Computed values

1. copper indium tungsten oxide (CuIn11W12O48) (space group Cm, no. 8): r2SCAN+U ρ 8.24 g/cm3, E_hull (compound itself excluded from the hull) 23 meV per atom
2. barium copper oxide (BaCu3O4) (space group Cmmm, no. 65): r2SCAN+U+rVV10 ρ 5.55 g/cm3, E_hull (compound itself excluded from the hull) 24 meV per atom
3. thallium copper telluride (Tl2Cu5Te5) (space group Cmcm, no. 63): PBEsol modulus of rigidity (G) 14 GPa, Young's modulus of elasticity 37 GPa
4. TiSi2O6 (space group Pbca, no. 61): r²SCAN volume 11.6 Å³/atom
5. Mg3Si4O12 (space group Cc, no. 9): r2SCAN+rVV10 ρ 2.74 g/cm3, E_hull (compound itself excluded from the hull) 118 meV per atom, cohesive energy per atom 5.93 eV atom⁻¹
6. manganese gallium oxide (Mn2GaO6) (space group Pnma, no. 62), neutral V_O: r²SCAN vacancy-induced change in total magnetic moment 2 Bohr magnetons
7. titanium tantalum carbide (Ti6Ta2C7) (space group Fm-3m, no. 225): r²SCAN modulus of rigidity (G) 188 GPa, Young's modulus of elasticity 453 GPa
8. Al23O7 (space group P3m1): r2SCAN+rVV10 ρ 3.07 g/cm3, E_hull (compound itself excluded from the hull) 96 meV per atom, cohesive energy per atom 4.75 eV atom⁻¹, electronic density of states at the Fermi level N(E_F) 0.22 per eV per atom
9. Ca-Ni-Ga compound CaNiGa (space group P4/nmm, no. 129): r²SCAN volume 19.9 Å³/atom
10. potassium copper oxide (KCu3O4) (space group Pm-3n, no. 223), (110) facet: r2SCAN+U+rVV10 E_surf 0.46 J/m^2
11. VS3 (space group P21/m): r2SCAN+rVV10 area-normalized exfoliation energy 22.1 meV/Å², exfoliation energy per unit area without the van der Waals term 4.5 meV/Å²
12. Ti13Nb3N16 (space group Pm-3m), neutral N vacancy, N-rich: r²SCAN E_f 0.62 eV
13. WTe2 (space group R3m): r2SCAN+D4 interlayer slip barrier per unit area 1.56 meV/Å², interlayer sliding barrier (at the harder gap if there are two) 1.56 meV/Å²
14. ordered RuTe0.5S1.5 (space group P21, no. 4): r2SCAN+rVV10 E_form -0.54 eV atom⁻¹
15. silver sulfide (Ag2S) (space group Cmcm, no. 63): r2SCANh volume 20.6 Å³/atom [experimental value: Ag2S (P21/c): volume = 18.90 Å³/atom (diffraction)]
16. iron zinc carbide (Fe3ZnC) (space group R-3m, no. 166): r²SCAN bulk modulus B_0 161 GPa